crystal & symmetry & method & result & measured \\
\hline
ordered Si0.5Ge2.5N4 & R-3m, #166 & PBE+D3(BJ) & hole mass (harmonic mean over directions) 0.780 m_e & - \\
Cl3 Cs1 Ni1 & P6_3/mmc, #194 & DFT-PBE & bulk modulus 15 GPa & bulk modulus = 22 GPa (295 K, from ultrasonic elastic constants) \\